crystal  symmetry  case  measured  theory  remark  result
Au4Ag5Sb3  P3m1  -  -  vdW-DF-cx  -  volume 19.6 Å³/atom
MgZn2In2O6  R3m, no. 160  +1.6% biaxial strain in the (0001) plane  -  DFT-PBE  doubtful  hole eff. mass (directional harmonic avg.) 2.977 m₀
ordered PbZr0.5Hf0.5O3  Pmm2, no. 25  -  -  LAK  -  calculated direct band gap 3.057 eV
Li2BiSbF12  P-1, no. 2  -  -  DFT-PBE  -  effective mass of electrons 2.00 m₀
Sr2HfSnO6  P4/m, no. 83  +0.8% uniaxial strain along [100]  -  DFT-PBE  -  volume 13.9 Å³/atom
VAsBr  P3m1, no. 156  -2% uniaxial strain along [1-100]  -  optB88-vdW  -  N(E) within ~0.2 eV of E_F 0.713 states/eV per atom; average v_F 2.324 10⁵ m/s; electron spin polarization in an energy window around E_F 17.02 %; maximum site-projected spin moment 0.642 μB
In3PAsSb  Cm, no. 8  -  -  DFT-PBE  -  crystallographic density D_x 5.184 g/cm3; average nearest-neighbour interatomic distance 2.648 angstrom; lattice parameter along the a axis 14.66 angstrom; unit-cell parameter b 4.419 angstrom; unit-cell edge length c 6.252 angstrom; ∠(a, c) of the conventional cell 115.2 degrees
Ba3Ti2SnO9  Cmmm, no. 65  +2% biaxial strain in the (001) plane  -  DFT-PBE  -  longest O bond length in the first coordination shell 2.152 angstrom; strain perpendicular to the (001) plane -1.334 %
SiC  Imm2, no. 44  -  SiC (3C zinc blende, F-43m): bulk modulus 237 GPa (powder XRD in diamond anvil cell)  SevenNet-0 (machine-learned potential)  -  B_0 148 GPa
HfO2  P42/nmc, no. 137  -  -  DFT-r2SCAN  doubtful: it includes the strain energy of another functional's geometry  energy relative to the P21/c phase 62.87 meV/atom
Zr3Si3P8  P-6, no. 174  at 10 GPa  -  DFT-PBEsol  -  lattice parameter along the a axis 9.005 angstrom; unit-cell edge length c 3.341 angstrom; crystallographic density D_x 4.286 g/cm3; average nearest-neighbour interatomic distance 2.301 angstrom; minimum first-shell distance around P 2.192 angstrom; longest P bond length in the first coordination shell 2.664 angstrom
Na2ScTe2F  Cmmm, no. 65  -  -  WC  -  calculated direct band gap 0.557 eV
Ga3AlAs4  I-42m  +1.5% biaxial strain in the (100) plane  -  PET-OMat-S (machine-learned potential)  -  energy relative to the unstrained structure 3.328 meV/atom; mean in-plane stress (negative in compression) 1.483 GPa
ordered PbZr0.5Ti0.5O3  R3m, no. 160  -1% biaxial strain in the (0001) plane  -  DFT-r2SCAN  -  hole eff. mass (directional harmonic avg.) 0.653 m₀; energy relative to the unstrained structure 2.568 meV/atom; mean in-plane stress (negative in compression) -3.077 GPa
InTe  -  2D slab, on the lattice of InSe  -  HSEsol  -  IP 5.25 eV
ordered Sc0.25Al0.75N  Pm-3m, no. 221  at 12 GPa  -  GW (G0W0 from PBE)  -  calculated bandgap 3.49 eV
BaHgO2  R-3m  +1.6% uniaxial strain along [1-100]  -  DFT (LDA)  -  calculated direct band gap 3.063 eV
Cd6S3Se2Te  Cm, no. 8  -1% uniaxial strain along [001]  -  DFT-PBEsol  -  lattice parameter along the a axis 15.80 angstrom; unit-cell parameter b 4.281 angstrom; unit-cell edge length c 10.04 angstrom; crystallographic density D_x 5.354 g/cm3; average nearest-neighbour interatomic distance 2.567 angstrom; minimum first-shell distance around Se 2.611 angstrom
GaAl2As3  P3m1, no. 156  -  -  GFN1-xTB (tight binding)  without LO-TO splitting  highest phonon wavenumber at q = 0 (without LO–TO splitting) 349 cm⁻¹
ordered Hf0.5Zr0.5N  R-3m, no. 166  -2.25% biaxial strain in the (0001) plane  -  WC  -  N(E) within ~0.2 eV of E_F 0.291 states/eV per atom; average v_F 8.363 10⁵ m/s
BiScSe2Te  R3m, no. 160  -  -  DFT (LDA)  without LO-TO splitting  highest phonon wavenumber at q = 0 (without LO–TO splitting) 247 cm⁻¹
InGaN2  P3m1  -  -  CHGNet 0.3.0 (machine-learned potential)  -  elastic modulus C44 35.00 GPa; isotropic Poisson ratio (VRH) 0.355; Vickers hardness (empirical model) 6.137 GPa; polycrystalline longitudinal elastic wave velocity v_l 5.321 km s⁻¹; v_t (polycrystal) 2.522 km s⁻¹; Debye temperature Θ_D from the average sound velocity 352.1 K
Ca2Sb  I4/mmm, no. 139  -  Ca2Sb (I4mm): volume 30.04 Å³/atom (diffraction)  DFT-PBE  -  volume 32.2 Å³/atom
MgVAsO6  Cm, no. 8  at 1.5 GPa  -  DFT-HSE06  -  calculated direct band gap 3.871 eV